Simulation summary

| Compound | Symmetry | System | Method | Remark | Result | lab value |
|---|---|---|---|---|---|---|
| Ta4BeB7 | P-6m2 | pair: B Be | a learned potential, in random cells that it relaxed and DFT didn't | - | ordering energy by a learned potential 6 meV per atom | - |
| AsRbSn | P63mc | - | HSE | - | computed least direct gap 0.71 eV | - |
| KRhF7 | R3 | - | r²SCAN | - | net moment 0.3 μB per atom | - |
| PbS | P-62m | - | GGA-PBE | - | net moment 0.0 μB per atom | - |
| AgO8Re2 | P-4m2 | - | r²SCAN | - | volume 20 Å³ per atom | - |
| Na2ThF6 | P321 | - | r2SCAN0 | - | computed least direct gap 10.53 eV; density 5.62 g/cm³; energy above competing phases -31 meV/atom | - |
| BCs3O3 | P63/m | - | r2SCAN+rVV10 | - | density 4.74 g/cm³; energy above competing phases 39 meV/atom | - |
| AgKTe | P63/mmc | - | r²SCAN | - | volume 32 Å³ per atom | - |
| CrGe3Pr | P63/mmc | - | r²SCAN | 4f moments left out | net moment 0.0 μB per atom | - |
| Na3MnI2Cl3 | P2/m | - | r2SCAN+U | - | density 3.25 g/cm³; energy above competing phases 44 meV/atom | - |
| MgBe2P2 | P-3m1 | - | r²SCAN | - | density 2.43 g/cm³; energy above competing phases -81 meV/atom; cohesive energy 3.79 eV/atom | - |
| Rb2AuSb | Cmcm | - | r²SCAN | - | energy of formation -0.6 eV per atom | - |
| B3LiO5 | C2 | - | r²SCAN | - | computed least direct gap 5.72 eV | B3LiO5 (Pna21): optical gap 8.0 eV (single crystal, absorption edge at 155 nm) |
| CsCu2F5 | I41md | - | r2SCAN+rVV10 | - | volume 16 Å³ per atom | CsCu2F5 (P21/c): volume 15.53 Å³/atom (293 K, diffraction) |
| Cs3FeS3 | C2/m | - | r2SCAN+rVV10 | - | energy of formation -1.2 eV per atom | - |
| P2S4Se2Sn | P1 | - | rev-vdW-DF2 | - | volume 24 Å³ per atom | - |